Simulation summary

r2SCAN gives trigonal diiron silicide [P-3m1, no. 164] a modulus of rigidity of 149 GPa and a tensile modulus of 371 GPa.

HSE06 predicts that LiMn3AlO8 [R-3m] has an enthalpy of formation of -1.98 eV atom⁻¹.

r2SCAN gives trigonal GeSSe2 [P3221, no. 154] a magnetization M of 0.00 μB/atom.

HSE06 predicts that monoclinic LiMnO4Si [Pc, no. 7] has a max. atomic moment of 3.16 Bohr magnetons, a saturation magnetization of 0.54 T and an energetic preference for ferromagnetism over the lowest-lying alternative ordering of 2 meV per magnetic atom.

r2SCAN gives triclinic TiSi3 (titanium silicide) [P-1, no. 2] an enthalpy of formation of -0.34 eV atom⁻¹.

the RPA on the volume (on r2SCAN's orbitals) gives Bi2TeO6 [Cmce] an equilibrium volume V_0 within the random phase approximation (RPA) of 13.27 Å3/atom.

r2SCAN+rVV10 predicts that monoclinic Cu2F2O [C2/c, no. 15] has a max. atomic moment of 0.64 Bohr magnetons, a saturation magnetization of 0.00 T and an energetic preference for ferromagnetism over the lowest-lying alternative ordering of -41 meV per magnetic atom.

PBEsol+DMFT at 600 K with a fixed double counting, paramagnetic predicts that V7Mn8Si [R-3m] has a DMFT gap in the paramagnetic phase of 0.0 eV, a mass enhancement m*/m from DFT+DMFT of 1.46, a Sommerfeld parameter γ per f.u. in dynamical mean-field theory (DMFT) of 52.8 mJ/(mol K²), a maximum DMFT instantaneous local moment √⟨m_z²⟩ of 2.04 Bohr magnetons and a largest screened local moment along one axis from paramagnetic DMFT of 0.37 Bohr magnetons.

r2SCAN predicts that triclinic BiS4Te [P-1, no. 2] has a volume per atom of 31.7 Å3/atom.

r2SCAN gives a (21-30)-oriented surface of hexagonal intermetallic Th3Fe14Be [P-62m, no. 189] a specific surface energy of 1.93 J/m².

r2SCAN+rVV10 predicts that triclinic zirconium(IV) carbonate [P-1, no. 2] has a magnetization M of 0.00 μB/atom.

r2SCAN+U predicts that monoclinic As2CoO7Sr [P21/c, no. 14] has a volume per atom of 13.8 Å3/atom. In the lab, As2CoO7Sr (P21/c) shows a volume of 13.77 Å³/atom (297 K, diffraction).

r2SCANh gives orthorhombic ZnCoO2 (zinc cobalt oxide) [Pna21, no. 33] a magnetization M of 0.00 μB/atom.

r2SCAN+U predicts that monoclinic copper(II) chromate [C2/c, no. 15] has a bulk modulus B_0 of 52 GPa.

r2SCAN+rVV10 predicts that tetragonal Mg2S4Si3Te4 [I-42m, no. 121] has a calculated band gap of 2.28 eV.

r2SCAN predicts that tetragonal intermetallic Cr6PdGa4 [P4/mmm, no. 123] (remark: the magnetic order is undecided) has a max. atomic moment of 2.67 Bohr magnetons and a magnitude of the spin polarisation P at the Fermi energy of 6 %.

r2SCAN gives La6O8(O2) [C2/m] a calculated band gap of 4.09 eV.

HSE06 predicts that Na6MgSi8 [Pa-3] has a calculated band gap of 2.30 eV.

r2SCAN+rVV10 predicts that monoclinic BaIn2BiSb (barium indium bismuth antimonide) [P21/m, no. 11] has a mass density of 6.62 g/cm^3, a formation energy with respect to competing phases of -3 meV per atom and a cohesive energy of the solid of 3.18 eV atom⁻¹.

r2SCAN predicts that tetragonal Mn4Ni2As (manganese nickel arsenide) [P4/mmm, no. 123] has a mass density of 6.60 g/cm^3, a formation energy with respect to competing phases of 100 meV per atom, a cohesive energy of the solid of 3.81 eV atom⁻¹ and a density of states at the Fermi level of 0.34 per eV per atom.

r2SCAN+U predicts that monoclinic Zn2FeScO5 (zinc iron scandium oxide) [C2/m, no. 12] has a calculated smallest valence-to-conduction band separation at the same k-point of 2.90 eV.

r2SCAN predicts that trigonal diyttrium carbide [P-3m1, no. 164] has a mass density of 4.48 g/cm^3, a cohesive energy of the solid of 5.68 eV atom⁻¹ and a density of states at the Fermi level of 0.588 per eV per atom.

r2SCAN gives a (0001)-oriented surface of trigonal chromium(III) telluride [P-31c, no. 163] a specific surface energy of 0.43 J/m².

r2SCAN gives orthorhombic Y2CuO4 (yttrium copper oxide) [Cmce, no. 64] a max. atomic moment of 0.50 Bohr magnetons, a saturation magnetization of 0.00 T and an energetic preference for ferromagnetism over the lowest-lying alternative ordering of -85.8 meV per magnetic atom.